[r2SCAN+D3(BJ)] Li2RuBr6 (space group P-31m, #162), isolated sheet, 1-layer-thick film: electron spin polarization in an energy window around EF = -100 %, highest spin magnetic moment among all atomic sites = 1.470 μB
[WC] InFeTa2O8 (space group Cm): magnetization M = 0.42 μB per atom
[r2SCAN] Nb3Mn2Ru (space group P4/mmm, #123), Nb-site Hf (next to 8 Mn and 6 Nb), substituted fraction x = 1/12: energy of substitution = -0.51 eV
[PBEsol] V6Co5Ir (space group Immm, #71): computed energy gap = 0.00 eV
[PBEsol] VMo8 (space group I4/mmm, #139), (110) surface, 13.2 Å thin film: density of states N(E) averaged over approximately EF ± 0.2 eV = 0.735 states/eV per atom
[HSE06] Ga2Al3Sb5 (space group I-4m2, #119), (100) surface, 8.7 Å thin film: average nearest-neighbor distance ⟨dNN⟩ = 2.650 Å, film thickness (nucleus to nucleus) = 7.132 Å, shortest interatomic contact = 2.632 Å
[PBEsol] Ag2MnSiS4 (space group I-42m): average volume per atom = 20.5 Å³ per atom
[r2SCAN] Bi2AsSe (space group R-3m): formation energy = -0.08 eV per atom
[HSE06@PBE] BiSb3Se4Te2 (space group Cm, #8), isolated sheet, 3L: computed Eg^dir = 0.978 eV
[r2SCAN+D3(BJ)] Ni3GaTe2 (space group P6_3/mmc, #194), isolated sheet, 4L: average nearest-neighbor distance ⟨dNN⟩ = 2.444 Å, distance between the outermost atomic planes = 29.13 Å, average layer spacing d_avg = 8.043 Å
[vdW-DF] NaO3 (space group Imm2, #44), (010) surface, 13.5 Å thin film: work function φ = 5.35 eV
[BEEF-vdW] Hf6RuIn2 (space group P-62m, #189), In-site Zn, substituted fraction x = 1/6: density of states N(E) averaged over approximately EF ± 0.4 eV = 1.072 states/eV per atom
[r2SCAN] In4TeS3 (space group Pm, #6): average volume per atom = 27.3 Å³ per atom
[PET-OMat-S (machine-learned potential)] UAg2Tl2Se4 (space group C2/m): average volume per atom = 27.1 Å³ per atom; vs observed: volume = 25.67 Å³/atom (100 K, diffraction)
[r2SCAN+D3(BJ)] Se18S8I (space group C2, #5), intermediate defect pair: lattice parameter a = 20.33 Å, b lattice parameter = 14.09 Å, length of lattice vector c = 12.36 Å, minimum distance between the two iodine atoms = 4.882 Å
[PBEsol] Cs4BeP2 (space group R-3m, #166) (remark: without LO-TO splitting): top zone-centre optical mode = 849 cm-1